1. C6H14P4O4Te2 (space group P-1, #2), +1.2% (001) biaxial strain: rVV10 cell parameter a 6.002 Å, unit-cell edge length b 7.695 Å, unit-cell parameter c 10.02 Å, crystal density 2.111 g cm⁻³, mean nearest-neighbour (NN) spacing 1.370 Å, distance from tellurium to the closest atom in its first coordination shell 2.050 Å
2. ordered In0.25Al0.75P0.75As0.25 (space group Pmm2, #25): r²SCAN cell parameter a 3.976 Å, unit-cell edge length b 3.976 Å, unit-cell parameter c 11.27 Å, crystal density 3.389 g cm⁻³, mean nearest-neighbour (NN) spacing 2.410 Å
3. CeFS (space group P4/nmm, #129): PBEsol cell parameter a 3.881 Å, unit-cell parameter c 6.896 Å, crystal density 6.112 g cm⁻³, mean nearest-neighbour (NN) spacing 2.634 Å; vs observed: a = 4.001, c = 6.962 Å (single crystal, 293 K, single-crystal X-ray diffraction), density 5.67 g/cm³ (tetragonal PbFCl type, X-ray density)
4. ordered Hf0.75Zr0.25O2 (space group R-3m, #166), pressure: 10 GPa: r²SCAN cell parameter a 3.529 Å, unit-cell parameter c 34.58 Å, crystal density 10.08 g cm⁻³, mean nearest-neighbour (NN) spacing 2.154 Å, distance from hafnium to the closest atom in its first coordination shell 2.149 Å, longest Hf bond length in the first coordination shell 2.159 Å
5. ordered Ta0.75Nb0.25 (space group Cmcm, #63): r²SCAN cell parameter a 6.629 Å, unit-cell edge length b 9.336 Å, unit-cell parameter c 4.675 Å, crystal density 14.60 g cm⁻³, mean nearest-neighbour (NN) spacing 2.848 Å, distance from tantalum to the closest atom in its first coordination shell 2.847 Å
6. ClH (space group Pnma, #62), pressure: 6 GPa: HSE06+D3 cell parameter a 4.764 Å, unit-cell edge length b 5.182 Å, unit-cell parameter c 4.472 Å, crystal density 2.193 g cm⁻³, dilatation ΔV/V -33.44 %; vs observed: ClH (cubic, Fm-3m) at ambient pressure: density 1.469 g/cm³ (107 K)
7. BaO6PtTe (space group P312, #149): r²SCAN cell parameter a 5.260 Å, unit-cell parameter c 5.821 Å, crystal density 6.620 g cm⁻³, mean nearest-neighbour (NN) spacing 2.036 Å
8. HfRhGe (hafnium rhodium germanide) (space group Pnma, #62): r²SCAN cell parameter a 6.547 Å, unit-cell edge length b 3.965 Å, unit-cell parameter c 7.557 Å, crystal density 11.99 g cm⁻³, mean nearest-neighbour (NN) spacing 2.590 Å
9. AlInB8P6Sb4 (space group Pm), +1% uniaxial strain along [010]: HSE06 cell parameter a 6.141 Å, unit-cell edge length b 3.589 Å, unit-cell parameter c 14.93 Å, crystal density 4.589 g cm⁻³, mean nearest-neighbour (NN) spacing 2.066 Å, distance from antimony to the closest atom in its first coordination shell 2.199 Å
10. Ca2Nb2O7 (calcium niobium oxide) (space group C2/m, #12): r²SCAN cell parameter a 6.799 Å, unit-cell edge length b 9.666 Å, unit-cell parameter c 5.479 Å, crystal density 3.552 g cm⁻³, mean nearest-neighbour (NN) spacing 1.938 Å, β (conventional cell) 101.0 °; vs observed: Ca2Nb2O7 (phase not stated): density 4.39 g/cm³
11. Ga2AlAs3 (space group Cmc21), -1.5% uniaxial strain along [100]: HSE06 cell parameter a 3.945 Å, unit-cell edge length b 20.88 Å, unit-cell parameter c 6.601 Å, crystal density 4.778 g cm⁻³, mean nearest-neighbour (NN) spacing 2.443 Å, distance from arsenic to the closest atom in its first coordination shell 2.440 Å
12. CSi5 (space group C222, #21): r²SCAN cell parameter a 5.061 Å, unit-cell edge length b 15.15 Å, unit-cell parameter c 5.116 Å, crystal density 2.582 g cm⁻³, mean nearest-neighbour (NN) spacing 2.101 Å, distance from silicon to the closest atom in its first coordination shell 1.994 Å
13. V3Rh3Co2 intermetallic (space group Immm, #71): PBEsol cell parameter a 3.556 Å, unit-cell edge length b 3.705 Å, unit-cell parameter c 15.01 Å, crystal density 9.731 g cm⁻³, mean nearest-neighbour (NN) spacing 2.490 Å, distance from cobalt to the closest atom in its first coordination shell 2.418 Å
14. Cl2F6Fe (space group R-3, #148), pressure: 1.5 GPa: r2SCAN+D3(BJ) cell parameter a 7.070 Å, unit-cell parameter c 8.653 Å, crystal density 3.202 g cm⁻³, mean nearest-neighbour (NN) spacing 1.787 Å, distance from chlorine to the closest atom in its first coordination shell 1.890 Å, longest Cl bond length in the first coordination shell 1.890 Å
15. UAu2Si2 (uranium gold silicide) (space group I4/mmm, #139): PBEsol cell parameter a 4.147 Å, unit-cell parameter c 10.38 Å, crystal density 12.81 g cm⁻³, mean nearest-neighbour (NN) spacing 2.552 Å; vs observed: a = 4.229, c = 10.25 Å (ThCr2Si2 type, annealed at 500 C, X-ray powder diffraction)
16. Pb4CdS3Se2 (space group I4/mmm), +2.4% uniaxial strain along [001]: HSE06 cell parameter a 4.260 Å, unit-cell parameter c 30.35 Å, crystal density 7.209 g cm⁻³, mean nearest-neighbour (NN) spacing 2.748 Å, distance from selenium to the closest atom in its first coordination shell 2.690 Å, longest Se bond length in the first coordination shell 3.493 Å
17. IS4Ti2Y (space group P4/mmm, #123), -3% (001) biaxial strain: r²SCAN cell parameter a 4.550 Å, unit-cell parameter c 9.755 Å, crystal density 3.616 g cm⁻³, mean nearest-neighbour (NN) spacing 2.437 Å, distance from iodine to the closest atom in its first coordination shell 2.738 Å, longest I bond length in the first coordination shell 2.738 Å
18. PdPt2NiGe2 (palladium platinum nickel germanide) (space group P3m1, #156), [1-100] axis strained uniaxially by +3%: r²SCAN cell parameter a 4.085 Å, unit-cell parameter c 6.440 Å, crystal density 12.79 g cm⁻³, mean nearest-neighbour (NN) spacing 2.449 Å, distance from platinum to the closest atom in its first coordination shell 2.473 Å, longest Pt bond length in the first coordination shell 3.059 Å
19. RhBiSe (rhodium bismuth selenide) (space group P213, #198), pressure: 1.5 GPa: HSE06 cell parameter a 6.266 Å, crystal density 10.55 g cm⁻³, mean nearest-neighbour (NN) spacing 2.576 Å, distance from selenium to the closest atom in its first coordination shell 2.529 Å, longest Se bond length in the first coordination shell 2.721 Å, dilatation ΔV/V -1.234 %; vs observed: RhBiSe (P213) at ambient pressure: a = 6.283 Å; RhBiSe (pyrite type, P213) at ambient pressure: density 10.47 g/cm³ (298 K, ordered, X-ray density)
20. CoO2Se2Sr2Zn (space group P3m1, #156): HSE06 cell parameter a 4.031 Å, unit-cell parameter c 11.79 Å, crystal density 4.897 g cm⁻³, mean nearest-neighbour (NN) spacing 2.174 Å
21. Mn4FeNi3 intermetallic (space group Pmmm, #47), [010] axis strained uniaxially by +2%: PBEsol cell parameter a 2.859 Å, unit-cell edge length b 4.065 Å, unit-cell parameter c 8.011 Å, crystal density 8.055 g cm⁻³, mean nearest-neighbour (NN) spacing 2.450 Å, distance from nickel to the closest atom in its first coordination shell 2.460 Å
22. Zr2Nb3CrN6 (zirconium niobium chromium nitride) (space group P3m1, #156), FM: PBEsol cell parameter a 3.118 Å, unit-cell parameter c 15.04 Å, crystal density 7.834 g cm⁻³, mean nearest-neighbour (NN) spacing 2.173 Å
23. NbW3Se7Te (space group P3m1), +3% uniaxial strain along [1-100]: r2SCAN+D3(BJ) cell parameter a 3.424 Å, unit-cell parameter c 26.29 Å, crystal density 8.412 g cm⁻³, mean nearest-neighbour (NN) spacing 2.561 Å, distance from niobium to the closest atom in its first coordination shell 2.554 Å, longest Nb bond length in the first coordination shell 2.784 Å
24. CoPt2Ni8 (space group C2/m), +1% biaxial strain in the (010) plane: PBEsol cell parameter a 12.93 Å, unit-cell edge length b 3.537 Å, unit-cell parameter c 5.721 Å, crystal density 12.14 g cm⁻³, mean nearest-neighbour (NN) spacing 2.453 Å, distance from cobalt to the closest atom in its first coordination shell 2.452 Å